1. NiO in R-3m, no. 166: PBE+U C44 114.3 GPa, maximum spin magnetic moment on a single atom 1.693 Bohr magnetons, ν_H 0.273, longitudinal wave speed c_L in a polycrystal 7.204 km/s, polycrystalline shear wave velocity 4.027 km/s, elastic Debye temperature θ_D 629.3 K [experiment: ordered moment 2 μB (rhombohedral, for Ni, neutron diffraction), Poisson's ratio 0.28 (single crystal, 298 K, Voigt-Reuss-Hill average of measured pseudocubic elastic constants), longitudinal speed of sound 6.58 km/s (trigonal, single crystal, 296 K, Hill average from single-crystal constants, ultrasonic pulse), transverse speed of sound 3.651 km/s (trigonal, single crystal, 296 K, Hill average from single-crystal constants, ultrasonic pulse), Debye temperature 579.2 K (trigonal, single crystal, 296 K, from elastic constants, ultrasonic pulse)]
2. ordered Ta0.5Nb0.5Co2 in P-6m2, no. 187: SevenNet-0 (machine-learned potential) C44 38.43 GPa, ν_H 0.391, longitudinal wave speed c_L in a polycrystal 5.081 km/s, polycrystalline shear wave velocity 2.148 km/s, elastic Debye temperature θ_D 309.4 K
3. Cs2CdPbBr6 in Fm-3m, no. 225: PBEsol C44 6.19 GPa, ν_H 0.331, longitudinal wave speed c_L in a polycrystal 2.814 km/s, polycrystalline shear wave velocity 1.416 km/s, elastic Debye temperature θ_D 142.4 K
4. Ga3PAsSb in P3m1, no. 156: PET-OMat-S (machine-learned potential) C44 32.06 GPa
5. VTaTiC3 in P3m1, no. 156: PET-OMat-S (machine-learned potential) C44 203.9 GPa, ν_H 0.225, longitudinal wave speed c_L in a polycrystal 7.795 km/s, polycrystalline shear wave velocity 4.644 km/s, elastic Debye temperature θ_D 706.5 K
6. ordered Nb0.5Ta0.5B in P4/mmm, no. 123, on the lattice of NbTaC2: PET-MAD-S 1.6 (machine-learned potential) C44 137.5 GPa, ν_H 0.225, longitudinal wave speed c_L in a polycrystal 6.909 km/s, polycrystalline shear wave velocity 4.114 km/s, elastic Debye temperature θ_D 606.0 K
7. ScSbSe2Te in R3m: PET-OMAD-S+D3(BJ) (machine-learned potential) C44 33.57 GPa, ν_H 0.226
8. Cs2Sr2BrCl5 in I4/mmm: SevenNet-0 (machine-learned potential) C44 6.05 GPa, ν_H 0.297, longitudinal wave speed c_L in a polycrystal 3.317 km/s, polycrystalline shear wave velocity 1.784 km/s, elastic Debye temperature θ_D 175.6 K
9. Cr3MoO12 in R-3: PET-OMAD-S (machine-learned potential) C44 63.21 GPa, ν_H 0.049, longitudinal wave speed c_L in a polycrystal 5.836 km/s, polycrystalline shear wave velocity 4.020 km/s, elastic Debye temperature θ_D 588.2 K
10. L12 YAl3 in Pm-3m, no. 221: LDA C44 69.98 GPa, ν_H 0.176, longitudinal wave speed c_L in a polycrystal 6.750 km/s, polycrystalline shear wave velocity 4.231 km/s, elastic Debye temperature θ_D 527.3 K
11. Mg2PBr in R3m, no. 160: SevenNet-l3i5+D3(BJ) (machine-learned potential) C44 5.13 GPa
12. NbMoN2 in P-6m2, no. 187: PET-MAD-S 1.6 (machine-learned potential) C44 146.6 GPa, ν_H 0.282, longitudinal wave speed c_L in a polycrystal 7.151 km/s, polycrystalline shear wave velocity 3.939 km/s, elastic Debye temperature θ_D 599.4 K
13. YScN2 in P-3m1, no. 164: PET-OMat-S (machine-learned potential) C44 127.4 GPa, ν_H 0.199, longitudinal wave speed c_L in a polycrystal 8.171 km/s, polycrystalline shear wave velocity 5.007 km/s, elastic Debye temperature θ_D 698.0 K
14. PtS2 in P-3m1, no. 164: PBE+D3(BJ) C44 48.25 GPa, ν_H 0.185
15. Pb3SnSe4 in P4/mmm, no. 123: GFN1-xTB (tight binding) C44 17.53 GPa, ν_H 0.289, longitudinal wave speed c_L in a polycrystal 4.305 km/s, polycrystalline shear wave velocity 2.347 km/s, elastic Debye temperature θ_D 266.5 K
16. antiperovskite Co4N: PBE C44 78.40 GPa, maximum spin magnetic moment on a single atom 1.930 Bohr magnetons [experiment: Co4N (Pm-3m): ordered moment 1.43 μB (film, for Co, 300 K, XMCD)]